Simulation summary

K<sub>5</sub>NaLiAl<sub>3</sub>Ge<sub>2</sub>O<sub>12</sub> in P1, no. 1 was studied in r2SCAN meta-GGA, where its formation energy equals -2.37 eV per atom.
Within r2SCAN meta-GGA, NiSc<sub>2</sub>S<sub>3</sub> in C2/c, no. 15 is found to have a V/N of 18.7 A^3/atom.
Within r2SCAN meta-GGA, the (210) facet of full-Heusler Co<sub>2</sub>MnSb is found to have a surface energy γ of 1.82 J m⁻².
Within r2SCAN meta-GGA, Hf<sub>2</sub>OsSi<sub>2</sub> in P4/mbm, no. 127 is found to have a total magnetic moment per atom of 0.00 Bohr magnetons per atom.
Within r²SCANh, AgCu<sub>2</sub>O<sub>4</sub> in C2/m, no. 12 is found to have a V/N of 11.6 A^3/atom.
Cs2Ti9Pb5Bi6 in Fmmm was studied in r²SCAN+rVV10 (remark: the magnetic order is undecided), where its max. atomic moment equals 0.78 μ_B, its magnetic polarization J equals 0.04 T, its abs(P(E<sub>F</sub>)) equals 6 % and its energy change from FM to the most stable non-FM ordering equals 0.0 meV per magnetic atom.
Y<sub>2</sub>Te<sub>3</sub> in C2/m, no. 12 was studied in r²SCAN+D4, where its total magnetic moment per atom equals 0.00 Bohr magnetons per atom.
Within r2SCAN meta-GGA, NiPd5 in P4/nmm is found to have a max. atomic moment of 0.91 μ_B, a magnetic polarization J of 0.36 T, an abs(P(E<sub>F</sub>)) of 71 % and an energy change from FM to the most stable non-FM ordering of 21 meV per magnetic atom.
(NH<sub>4</sub>)<sub>3</sub>NaSn<sub>4</sub>F<sub>12</sub> in P1, no. 1 was studied in r2SCAN meta-GGA, where its volumetric mass density equals 3.16 g/cc, its decomposition energy (negative if stable) equals 8 meV per atom and its cohesion energy equals 3.72 eV per atom.
Within r2SCAN meta-GGA, Ba<sub>3</sub>W<sub>2</sub>O<sub>9</sub> in R-3c, no. 167 is found to have a Wulff-averaged surface energy of 0.49 J m⁻², a percentage area of the main crystallographic form in the equilibrium habit of 73 %, a flatness of the equilibrium crystal shape of 1.45, an elongation of the Wulff shape of 1, a degree of sphericity of the equilibrium crystal habit of 0.87 and a 5 nm particle formation energy of -2.855 eV per atom.
CsKLi2Mn4As4 in P4mm was studied in r2SCAN meta-GGA, where its volumetric mass density equals 4.26 g/cc, its decomposition energy (negative if stable) equals 10 meV per atom and its cohesion energy equals 3.11 eV per atom.
Within r²SCAN+U, Ni<sub>9</sub>O<sub>10</sub> in P-1, no. 2 is found to have a total magnetic moment per atom of 0.00 Bohr magnetons per atom.
Hf2AlSi3 in Amm2 was studied in r2SCAN meta-GGA, where its total magnetic moment per atom equals 0.00 Bohr magnetons per atom.
The (0001) facet of CaCrTeO<sub>6</sub> in P-31c, no. 163 was studied in r2SCAN meta-GGA, where its surface energy γ equals 0.87 J m⁻².
Within r2SCAN meta-GGA, Sr<sub>4</sub>AgTe<sub>5</sub> in P3m1, no. 156 is found to have a modulus of elasticity in shear of 12.6 GPa and an E of 33.6 GPa.
Rb<sub>4</sub>KCuO<sub>3</sub> in Immm, no. 71 was studied in r²SCAN+rVV10, where its volumetric mass density equals 3.87 g/cc and its cohesion energy equals 3.01 eV per atom.
Within HSE06 hybrid DFT, Na<sub>4</sub>Ag<sub>2</sub>MnCl<sub>8</sub> in Pmmm, no. 47 is found to have a theoretical energy gap of 3.58 eV.
AuPO<sub>4</sub> in P4/n, no. 85 was studied in r²SCAN+D4, where its modulus of elasticity in shear equals 31 GPa and its E equals 72 GPa.
Within r2SCAN meta-GGA, the (100) facet of MgNiTa<sub>4</sub>O<sub>12</sub> in Cmmm, no. 65 is found to have a surface energy γ of 1.07 J m⁻².
Na<sub>6</sub>LaSb<sub>3</sub> in R-3m, no. 166 was studied in r2SCAN meta-GGA, where its formation energy equals -0.73 eV per atom.
MgCd<sub>2</sub>Te<sub>3</sub> in Cc, no. 9 was studied in r²SCAN+rVV10, where its modulus of elasticity in shear equals 13 GPa and its E equals 36 GPa.
MoO3 in P63/m was studied in r²SCANh, where its theoretical smallest direct band-gap energy E<sub>g</sub>,dir equals 4.25 eV, its volumetric mass density equals 3.92 g/cc and its decomposition energy (negative if stable) equals 40 meV per atom. In experiments on MoO3 (Pnma), the density is 4.7 g/cm³ (298 K). In experiments on MoO3 (orthorhombic alpha-MoO3, Pnma), the smallest direct gap is 3.2 eV (nanostructure, diffuse reflectance spectroscopy).
Within r²SCAN+rVV10, the (001) surface of Rb2SrB3CN2 in C2 is found to have a surface energy γ of 0.16 J m⁻².
Within r²SCAN+rVV10, Na<sub>2</sub>Ba<sub>4</sub>C<sub>12</sub>H<sub>7</sub> in P-6m2, no. 187 is found to have a formation energy of -0.27 eV per atom.
Within r2SCAN meta-GGA, the (110) facet of SrCu<sub>2</sub>MnN<sub>2</sub> in P4/nmm, no. 129 is found to have a surface energy γ of 1.14 J m⁻².
Sr3B2N4 in I4/mmm was studied in r2SCAN meta-GGA, where its volumetric mass density equals 3.85 g/cc, its decomposition energy (negative if stable) equals 150 meV per atom and its cohesion energy equals 5.24 eV per atom. In the lab, Sr3B2N4 (α, cubic, Im-3m) shows a density of 3.8 g/cm³ (calculated from X-ray cell).
The (0001) facet of Mg<sub>2</sub>Ti<sub>9</sub>N<sub>10</sub> in P-3m1, no. 164 was studied in the study of adsorption in HSE06+D4 (starting from r²SCAN's structures), where its HSE06-D4 E<sub>ad</sub> of Cl equals -2.34 eV, its HSE06-D4 adsorption energy of OH equals -2.21 eV and its HSE06+D4 adsorption energy difference ΔE_Cl* − ΔE_OH* equals -0.13 eV.
Fe4ZnC2 in Pnma was studied in r2SCAN meta-GGA, where its formation energy equals 0.23 eV per atom.
MgPH in C2, no. 5 was studied in HSE06 hybrid DFT, where its theoretical energy gap equals 2.87 eV.
The (310) facet of Zr<sub>15</sub>Ag<sub>2</sub>Hg<sub>2</sub>Sb in P4<sub>2</sub>/m, no. 84 was studied in r²SCAN+rVV10, where its surface energy γ equals 2.08 J m⁻².
Within r²SCAN+rVV10, MgZnO2 in Pna21 is found to have an incompressibility of 139 GPa.
In in P4<sub>1</sub>32, no. 213 was studied in r²SCAN+rVV10, where its total magnetic moment per atom equals 0.00 Bohr magnetons per atom.